First-principles data

compound	symmetry	system	method	remark	ionization potential [eV]	expt.
(11-20)-oriented Mn6WO12 surface	No. 148	-	DFT (r2SCAN)	-	5.19	-
PbGeF6	R-3	(11-20) surface	DFT (r2SCAN)	-	9.71	-
(1 1 1)-oriented cesium potassium antimonide surface	No. 225	-	r2SCAN+rVV10	-	1.96	CsK2Sb (Fm-3m): ionisation energy 2.1 eV (film)
(0001)-oriented K4BeSb2 surface	No. 166	-	r2SCAN+rVV10	-	2.70	-
SrGe8	P-3m1	(01-12) surface	DFT (r2SCAN)	-	4.44	-
DySBr	Pmmn	(001) surface	r2SCAN+rVV10	4f levels left out	7.13	-
(1 0 0)-oriented β-beryllium oxide surface	-	-	DFT (r2SCAN)	-	7.20	-
(1 0 0)-oriented ZnMo2O4 surface	No. 227	-	r2SCAN+U	-	4.28	-
(1 0 0)-oriented nitrogen trifluoride surface	No. 217	-	r2SCAN+rVV10	-	8.85	-
(0 0 1)-oriented CsIn5Te8 surface	No. 3	-	r2SCAN+rVV10	-	3.19	-
Ba3Sn2O5S2	I4/mmm	(001) surface	r2SCAN+rVV10	-	5.47	-
(0 1 0)-oriented cesium aluminate surface	No. 64	-	DFT (r2SCAN)	-	3.63	-